* KSbO3 [Fd-3m]: DFT-r2SCAN (remark: without LO-TO splitting) maximum zone-center phonon frequency (no LO-TO splitting) 775 cm⁻¹
* Tl2Sc2TeS6 [C2/m]: r2SCAN+rVV10 (remark: without LO-TO splitting) maximum zone-center phonon frequency (no LO-TO splitting) 319 cm⁻¹
* La3OsO7 [Cmcm]: DFT-r2SCAN (remark: without LO-TO splitting) maximum zone-center phonon frequency (no LO-TO splitting) 755 cm⁻¹
* Na4Ni(P2O7)F2 [Imma]: r2SCAN+U (remark: has imaginary modes; without LO-TO splitting) maximum zone-center phonon frequency (no LO-TO splitting) 1188 cm⁻¹
* Bi3InS6 [R3m]: r2SCAN+rVV10 (remark: without LO-TO splitting) maximum zone-center phonon frequency (no LO-TO splitting) 278 cm⁻¹
* Pb4TiO6 [Cc]: DFT-r2SCAN (remark: without LO-TO splitting) maximum zone-center phonon frequency (no LO-TO splitting) 747 cm⁻¹
* Cs3B6H12S4Br [P63mc]: DFT-r2SCAN (remark: without LO-TO splitting) maximum zone-center phonon frequency (no LO-TO splitting) 2529 cm⁻¹
* Ni3Te2 [P21/m]: DFT-r2SCAN (remark: without LO-TO splitting) maximum zone-center phonon frequency (no LO-TO splitting) 238 cm⁻¹
* K2NiF4-type Sr2FeO4: r2SCAN+U (remark: has imaginary modes; without LO-TO splitting) maximum zone-center phonon frequency (no LO-TO splitting) 563 cm⁻¹
* Sr3CaF8 [I4/mmm]: DFT-r2SCAN (remark: without LO-TO splitting) maximum zone-center phonon frequency (no LO-TO splitting) 366 cm⁻¹
* Ba5Te4Se [Immm]: r2SCAN+rVV10 (remark: without LO-TO splitting) maximum zone-center phonon frequency (no LO-TO splitting) 133 cm⁻¹
* LiNi(SO4)F [P-1]: r2SCAN+U (remark: without LO-TO splitting) maximum zone-center phonon frequency (no LO-TO splitting) 1183 cm⁻¹
* NaC2O3N2H3 [P21/m]: DFT-r2SCAN (remark: without LO-TO splitting) maximum zone-center phonon frequency (no LO-TO splitting) 3258 cm⁻¹
* CdMoO2(PO4) [P21/c]: r2SCAN+U (remark: without LO-TO splitting) maximum zone-center phonon frequency (no LO-TO splitting) 1158 cm⁻¹
* Sc5Si3 [P63/mcm]: DFT-r2SCAN (remark: without LO-TO splitting) maximum zone-center phonon frequency (no LO-TO splitting) 348 cm⁻¹
* bixbyite-type Tb2O3: DFT-r2SCAN (remark: without LO-TO splitting) maximum zone-center phonon frequency (no LO-TO splitting) 589 cm⁻¹; vs measured: highest zone-centre phonon 576 cm⁻¹ (at room temperature, by Raman scattering, on fragments of single crystals)
* ZnInAlSe4 [I-4]: r2SCAN+rVV10 (remark: without LO-TO splitting) maximum zone-center phonon frequency (no LO-TO splitting) 386 cm⁻¹
* La2MgIrO6 [R-3]: PBEsol+U (remark: without LO-TO splitting) maximum zone-center phonon frequency (no LO-TO splitting) 709 cm⁻¹
* Bi2ZnFeO6 [R3]: r2SCAN+U (remark: without LO-TO splitting) maximum zone-center phonon frequency (no LO-TO splitting) 593 cm⁻¹
* SrRhTeO6 [P312]: DFT-r2SCAN (remark: without LO-TO splitting) maximum zone-center phonon frequency (no LO-TO splitting) 682 cm⁻¹
* BaPbGeO4 [P212121]: DFT-r2SCAN (remark: without LO-TO splitting) maximum zone-center phonon frequency (no LO-TO splitting) 778 cm⁻¹
* AgCd2InSe4 [I-42m]: r2SCAN+rVV10 (remark: without LO-TO splitting) maximum zone-center phonon frequency (no LO-TO splitting) 209 cm⁻¹
* Ga2AlTe3 [C2/m]: r2SCAN+rVV10 (remark: without LO-TO splitting) maximum zone-center phonon frequency (no LO-TO splitting) 371 cm⁻¹
* Sr4Te3S [P2/c]: r2SCAN+rVV10 (remark: without LO-TO splitting) maximum zone-center phonon frequency (no LO-TO splitting) 184 cm⁻¹
* SnS2 [P63/mmc]: r2SCAN+rVV10 (remark: has imaginary modes; without LO-TO splitting) maximum zone-center phonon frequency (no LO-TO splitting) 365 cm⁻¹; vs measured: SnS2 (P-3m1): highest zone-centre phonon 339 cm⁻¹ (single crystal, room-temperature far-infrared reflectivity)
* Zn2In2S5 [P63mc]: r2SCAN+rVV10 (remark: without LO-TO splitting) maximum zone-center phonon frequency (no LO-TO splitting) 410 cm⁻¹
* TlSc2F7 [Cmmm]: DFT-r2SCAN (remark: without LO-TO splitting) maximum zone-center phonon frequency (no LO-TO splitting) 526 cm⁻¹
* Ba3Fe2ZrO8 [P-3m1]: r2SCAN+U (remark: has imaginary modes; without LO-TO splitting) maximum zone-center phonon frequency (no LO-TO splitting) 792 cm⁻¹
* Li2CaSiO4 [I-42m]: DFT-r2SCAN (remark: without LO-TO splitting) maximum zone-center phonon frequency (no LO-TO splitting) 889 cm⁻¹
* C2H7NS [Cc]: r2SCAN+rVV10 (remark: without LO-TO splitting) maximum zone-center phonon frequency (no LO-TO splitting) 3088 cm⁻¹
* La2O2Se [P-3m1]: DFT-r2SCAN (remark: without LO-TO splitting) maximum zone-center phonon frequency (no LO-TO splitting) 391 cm⁻¹
* MnZr(BO3)2 [R-3]: r2SCAN+U (remark: without LO-TO splitting) maximum zone-center phonon frequency (no LO-TO splitting) 1231 cm⁻¹